DFT results

InGa6Sb5As2 (space group R3m, rhombohedral); PET-MAD-S 1.6 (machine-learned potential) (remark: without LO-TO splitting); highest zone-center phonon 255 cm⁻¹
PtGe2 (space group Pnnm), +2.4% uniaxial strain along [001]; r2SCAN (remark: without LO-TO splitting); highest zone-center phonon 244 cm⁻¹
Rh3CuGa2 (space group P-3m1, trigonal); PET-OMat-S (machine-learned potential) (remark: without LO-TO splitting); highest zone-center phonon 228 cm⁻¹
15R-SiC, -1.6% uniaxial strain along [11-20]; r2SCAN (remark: without LO-TO splitting); highest zone-center phonon 952 cm⁻¹; vs experimental value: unstrained SiC (15R, R3m): highest zone-centre phonon = 965 cm⁻¹ (Raman)
SiS2 (space group Cc); PBEsol (remark: without LO-TO splitting); highest zone-center phonon 559 cm⁻¹; vs experimental value: SiS2 (bulk chain structure of edge-sharing tetrahedra, Ibam): highest zone-centre phonon = 630 cm⁻¹ (Raman)
Cd2ZnSe3 (space group Cc); HSE06 (remark: without LO-TO splitting); highest zone-center phonon 204 cm⁻¹
TaNbGe2Si2 (space group Amm2, orthorhombic); PBEsol (remark: without LO-TO splitting); highest zone-center phonon 312 cm⁻¹
Nb2Ru2CN3 (space group P2/m, monoclinic); PBEsol (remark: without LO-TO splitting); highest zone-center phonon 680 cm⁻¹
V3Hg (space group Pm-3n, cubic); HISS (remark: doubtful; without LO-TO splitting); highest zone-center phonon 298 cm⁻¹
ZrTiPd (space group P4/nmm, tetragonal); PBEsol (remark: without LO-TO splitting); highest zone-center phonon 294 cm⁻¹
Al4NAs3 (space group Amm2, orthorhombic), +2% biaxial strain in the (010) plane; PET-OMAD-S (machine-learned potential) (remark: without LO-TO splitting); highest zone-center phonon 549 cm⁻¹
NbNiSn (space group F-43m); LDA (remark: without LO-TO splitting); highest zone-center phonon 228 cm⁻¹